DFT results

Formula, Symmetry, Case, Functional, Remark, Result, lab value
ZnSe, -, "(111) biaxial strain, ε_∥ = +3%, ε_⊥ = 0", PBEsol+D3, -, computed band-gap energy 0.8 eV, unstrained ZnSe (F-43m): band gap = 2.6 eV (0 K)
SnCl₄, #13, "(001) biaxial strain, ε_∥ = +2.4%, ε_⊥ = 0", PBE+D3(BJ), -, CBM effective mass 0.83 m_0, -
KRbBrI, #123, biaxially strained by +2.4% in the (001) plane, r2SCAN, -, hole eff. mass (directional harmonic avg.) 1.466 m_0, -
InGaPAs, P3m1, at 3 GPa, PBEsol, -, average volume per atom 23 Å³ per atom, -
SrC₂N₂Te₂, #15, -, PET-OMAD-S (machine-learned potential), -, wavenumber of the lowest-lying optical phonon at the Brillouin zone centre (negative if imaginary) 39.25 cm⁻¹, -
Nb₂SrBa₃O₉, #164, +2% uniaxial strain parallel to [0001], PBE, -, computed band-gap energy 3.0 eV, -
SnInAg₅Sb, #25, biaxially strained by +3% in the (001) plane, PBE, -, electronic DOS in a window of about ±0.2 eV centered on the Fermi energy 0.282 states/eV per atom, -
HfZnO₃, #161, -, SevenNet-0 (machine-learned potential), -, VRH shear modulus G 71.75 GPa; Hill-averaged Young's modulus 190.2 GPa; elastic stiffness constant C11 297.5 GPa; elastic stiffness constant C12 150.5 GPa; elastic stiffness constant C13 126.5 GPa; elastic stiffness constant C33 247.8 GPa, -
AlGaO₃, #160, biaxially strained by +1% in the (0001) plane, PBEsol, -, lattice constant a 3.118 Å; lattice constant c 35.06 Å; mass per unit volume 4.885 g/cm3; mean nearest-neighbor separation 1.910 Å; shortest bond length from O to its first coordination sphere 1.800 Å; longest O bond length in the first coordination shell 2.059 Å, -
Co₆WTi, #187, -, PET-OMat-S (machine-learned potential), -, wavenumber of the lowest-lying optical phonon at the Brillouin zone centre (negative if imaginary) 116.4 cm⁻¹, -
Ti₂Sr₂Sb₂OF₂, #139, constrained to the Sr₂Ti₂As₂OF₂ lattice, r2SCAN, -, electronic DOS in a window of about ±0.2 eV centered on the Fermi energy 0.382 states/eV per atom, -
fluorite-type CoSi₂, -, biaxially strained by +2% in the (001) plane, GFN1-xTB (tight binding), -, strain-induced change in total energy 5.151 meV atom⁻¹; direction-averaged in-plane stress σ_ip (positive for tension) 3.211 GPa, -
CrHfN, #65, -, PBE, -, average volume per atom 13 Å³ per atom, -
ZrHfO₄, #88, biaxially strained by +3% in the (001) plane, r2SCAN, -, computed band-gap energy 4.2 eV, -
CuLiH₂, #166, C2/m before relaxation, PBE, -, average volume per atom 9 Å³ per atom, -
rutile ZnF₂, -, +1.6% uniaxial strain parallel to [100], optB88-vdW, doubtful, hole eff. mass (directional harmonic avg.) 3.031 m_0, -
Fe, #139, -, MACE-MPA-0 (machine-learned potential), doubtful, average volume per atom 10 Å³ per atom, "Fe (Im-3m): volume = 11.77 Å³/atom (300 K, diffraction)"
Ru₄NbTa₃, #139, +3.6% uniaxial strain parallel to [001], PBE, -, mean strain normal to the load axis -1.148 %, -
Ni₂Pd₂SiGe₃, #6, -, SevenNet-l3i5 (machine-learned potential), -, bulk modulus B 132 GPa, -
AlScYN₃, #107, -, SevenNet-0+D3(BJ) (machine-learned potential), without LO-TO splitting, top zone-centre optical mode 725 cm⁻¹, -
GaIn₇NSb₇, #8, -, PBEsol, -, electronic DOS in a window of about ±0.4 eV centered on the Fermi energy 0.171 states/eV per atom, -
Ru2Ir2Cu3Al7, P4mm, -, PBE, -, electronic DOS in a window of about ±0.4 eV centered on the Fermi energy 0.279 states/eV per atom, -
Mo2SSe3, -, "sheet, +0.75% biaxial strain in its plane", PBE0@PBE, doubtful, conduction band minimum below the vacuum level 3.6 eV, -
NbYO₄, #115, under 3 GPa pressure, PBEsol, -, hole eff. mass (directional harmonic avg.) 1.344 m_0, -
L12 Rh₃Ti, -, -, LAK, -, average volume per atom 15 Å³ per atom, volume = 13.96 Å³/atom (diffraction)
Ag₂Sb₂S₃Te₃, #8, -, PBE, -, average volume per atom 30 Å³ per atom, -
In2GaAlO6, R3, -, MACE-MPA-0+D3(BJ) (machine-learned potential), -, bulk modulus B 174 GPa, -
Zn₅S₃Se₂, #160, +4.5% [0001]/[11̄00] shear strain, PBEsol, -, CBM effective mass 0.14 m_0, -
MoW₂S₆O₃, #65, -, r2SCAN, -, electronic DOS in a window of about ±0.4 eV centered on the Fermi energy 0.263 states/eV per atom, -
TiMoSi, P-62m, -, SevenNet-0 (machine-learned potential), -, average volume per atom 15 Å³ per atom, -
Ag₂Ca₃, #127, -, SevenNet-l3i5 (machine-learned potential), without LO-TO splitting, top zone-centre optical mode 172 cm⁻¹, -
SnGeSi₂O₈, #71, -, PBEsol, -, lattice constant a 5.751 Å; b-axis lattice constant 6.153 Å; lattice constant c 6.313 Å; mass per unit volume 5.583 g/cm3; mean nearest-neighbor separation 1.826 Å; shortest bond length from O to its first coordination sphere 1.785 Å, -